Computed values

According to the learned potential PET-MAD, at its own relaxed structure and not DFT's, tetragonal As1 Li1 Pd1 Rh1 [P4/nmm, #129] has a volume V after geometry optimisation with a machine-learned force field of 13.55 Å3/atom, an E_f (MLIP energies, MLIP-relaxed geometries) of -0.565 eV per atom and a ML-potential decomposition energy (negative if stable, all structures relaxed with the same potential) of 31 meV per atom. According to HSE06 hybrid DFT, monoclinic N2 Sr1 Ti1 [P21/c, #14] has a theoretical band gap of 2.80 eV. In experiments on N2 Sr1 Ti1 (P4/nmm), the band gap is 1.63 eV (polycrystal, optical absorption edge). At the r2SCAN meta-GGA level, LuRu2In [Fm-3m] shows an average volume per atom of 17.3 Å3/atom. According to r2SCAN+D4, Ir3Ge7-type trimolybdenum heptaantimonide has an E_f of -0.03 eV per atom. According to r2SCAN+rVV10, rhombohedral Ac3 Sb1 Se3 [R3c, #161] has an E_f of -2.13 eV per atom. According to r2SCAN+U, monoclinic Cl3 K1 Mo1 [C2/c, #15] has a ρ of 2.75 g cm⁻³ and an energy above the convex hull of competing phases of 125 meV per atom. According to r2SCAN+U, triclinic Ag1 C2 Mn1 O6 [P-1, #2] has an average volume per atom of 10.9 Å3/atom. According to r2SCAN meta-GGA, tetragonal As1 In2 Pt8 [P4/mmm, #123] has an average volume per atom of 16.3 Å3/atom.